compound; symmetry; system; experiment; method; remark; result
orthorhombic Zn3SSeTe; Imm2; -; -; TPSS; -; direction-averaged hole mass mh (harmonic mean) 0.260 m0
rutile-type silica; -; -; highest zone-centre phonon 967 cm⁻¹ (rutile (stishovite), Raman scattering); DFT (LDA); without LO-TO splitting; highest Γ-point phonon frequency 944 cm-1
trigonal SnReS2Se2; P3m1; -; -; rev-vdW-DF2; -; volume per atom 21.8 Å^3/atom
TiSn2GeO8; Cmm2; -; -; DFT (r2SCAN); -; volume per atom 11.0 Å^3/atom
orthorhombic Re3Fe3Pt2; Amm2; -; -; DFT (PBE); -; magnetic moment per atom 0.42 Bohr magnetons per atom
trigonal Sn3Se4Te2; P-3m1; +1% isotropic strain within the (0001) plane; -; PBE+D3(BJ); -; volume per atom 27.1 Å^3/atom
monoclinic Ti3VC2N2; Cm; -3.6% isotropic strain within the (001) plane; -; r2SCAN+rVV10; -; DOS near EF (about ±0.2 eV) 0.383 states/eV per atom
hexagonal zinc sulfide (ZnS); P63/mmc; -; ZnS (phase not stated): formation enthalpy -202.9 kJ/mol (298 K); DFT (LDA); -; formation energy from the elements -0.60 eV atom⁻¹
trigonal Au2ClI; P3m1; -; -; DFT (PBEsol); doubtful; "mean nearest-neighbour distance 2.537 Å; unit-cell edge length a 4.275 Å"
monoclinic W3VSe2Te6; Pm; -; -; PBE+D3(BJ); -; volume per atom 23.2 Å^3/atom
Li5ZrP3; C2/c; -; -; DFT (LDA); doubtful; electron effective mass m* 0.49 m0
rutile tin dioxide; P42/mnm; -; electron mass 0.3 m_e (density-of-states); DFT (PBEsol); -; electron effective mass m* 0.18 m0
Hf2Si3C5; R3m; -; -; PET-MAD-S 1.6 (machine-learned potential); -; volume per atom 12.5 Å^3/atom
cubic perovskite YRh3B; -; -; volume 14.44 Å³/atom (diffraction); PET-OMat-S (machine-learned potential); -; volume per atom 14.8 Å^3/atom
tetragonal K2MgF2Cl2; I4/mmm; -; -; PET-MAD-S 1.6 (machine-learned potential); -; "G_Hill 12.58 GPa; E_Hill 32.81 GPa; C11 46.58 GPa; C12 8.13 GPa; C13 18.76 GPa; C33 82.07 GPa"
monoclinic WMoO6; P21; -; -; SevenNet-0 (machine-learned potential); -; "G_Hill 45.48 GPa; E_Hill 105.2 GPa; VRH Poisson's ratio 0.157; polycrystalline longitudinal sound velocity 4.550 km/s; isotropic aggregate VS 2.904 km/s; Debye temperature ΘD from the average sound velocity 390.0 K"
orthorhombic InAlSb2; Pmn21; -; -; DFT (PBEsol); -; "unit-cell edge length a 4.473 Å; lattice constant b 7.733 Å; unit-cell edge length c 7.351 Å; mass density 5.033 g/cm³; mean nearest-neighbour distance 2.701 Å; d_min(In–first shell) 2.793 Å"
hexagonal CoCuIn2; P-6m2; -; -; SCAN; -; magnetic moment per atom 0.34 Bohr magnetons per atom
hexagonal SrCo6As4; P-6m2; -; -; DFT (PBE); -; "unit-cell edge length a 6.874 Å; unit-cell edge length c 3.702 Å"
orthorhombic EuCu4Ga8; Fmmm; -; -; PBE+U; -; magnetic moment per atom 0.00 Bohr magnetons per atom
orthorhombic TaNbV2O10; Amm2; +1% isotropic strain within the (001) plane; -; DFT (PBE); -; "d_max from O to its first coordination shell 1.968 Å; out-of-plane strain normal to (001) -0.537 %"
trigonal In3GaTeSe3; P3m1; uniaxially strained by -2% along [0001]; -; PBE+D3(BJ); -; calculated bandgap 0.20 eV
HfCo4Al8; I4/mmm; +4.5% biaxial strain in the (110) plane, other dimensions held; -; DFT (PBEsol); -; "mean nearest-neighbour distance 2.549 Å; d_min(Hf–first shell) 2.839 Å; d_max from Hf to its first coordination shell 3.349 Å"
hexagonal aluminum nitride (AlN); P63/mmc; P63/mmc starting geometry; AlN (P63mc): formation enthalpy -318 kJ/mol (298 K, Kubaschewski thermochemical tables); rSCAN; -; formation energy from the elements -0.85 eV atom⁻¹
Mn3Fe4Co; C2/m; -1% uniaxial strain along [100]; -; DFT (PBEsol); -; "d_max from Fe to its first coordination shell 2.430 Å; average Poisson strain 0.309 %"
monoclinic In3Ga5N8; Pm; -; -; PW91; -; direction-averaged hole mass mh (harmonic mean) 0.224 m0
Ga2NP; P3m1; -; -; r2SCAN+D3(BJ)-ATM; -; volume per atom 14.7 Å^3/atom
orthorhombic RuPd2Ni3Si3; Amm2; -; -; SevenNet-l3i5 (machine-learned potential); -; bulk modulus K 200 GPa
cubic CaNiH3; Pm-3m; -; volume 8.96 Å³/atom (diffraction); DFT (PBEsol); -; volume per atom 8.4 Å^3/atom
fcc nickel; -; AFM, alternating (001) planes; "Ni (Fm-3m): plasma energy 4.88 eV (Drude fit by eye to infrared optical constants), plasma energy 4.9 eV, product of resistivity and mean free path 18.3 10⁻¹⁶ Ω m² (film, 295 K, by Fuchs' model, Fuchs-Sondheimer fit of resistivity against thickness); Ni (fcc, Fm-3m): ordered moment 0.6 μB (for Ni, 0 K, neutron diffraction)"; RPBE; -; "largest local magnetic moment (spin contribution) 0.168 μB; directionally averaged bare plasma frequency 5.776 eV; Drude ħω_p (ab-plane component) 5.761 eV; free-carrier plasma energy in the c direction 5.805 eV; orientation-averaged ρλ product 3.654 10⁻¹⁶ Ω m²; in-plane ρ0 × λ (⊥ c) 3.651 10⁻¹⁶ Ω m²"
rhombohedral Na2Nb2O3S3; R3; -; -; SevenNet-l3i5 (machine-learned potential); -; volume per atom 16.9 Å^3/atom
rhombohedral strontium zirconate (SrZrO3); R3m; -; SrZrO3 (Pnma): density 5.45 g/cm³; DFT (PBE); -; "mass density 5.154 g/cm³; mean nearest-neighbour distance 2.185 Å; unit-cell edge length a 5.895 Å; unit-cell edge length c 7.286 Å; shortest Zr–X distance (X any atom) 2.056 Å"